Simulation summary

DFT (LDA) predicts that InTe (space group P6_3/mmc, #194) has a cell volume per atom of 34.5 Å3/atom. When InTe (Fm-3m) is measured, the volume is 29.22 Å³/atom (diffraction).
DFT-PBEsol gives AlFe2Y2Sb (space group Amm2, #38) a cell volume per atom of 19.3 Å3/atom.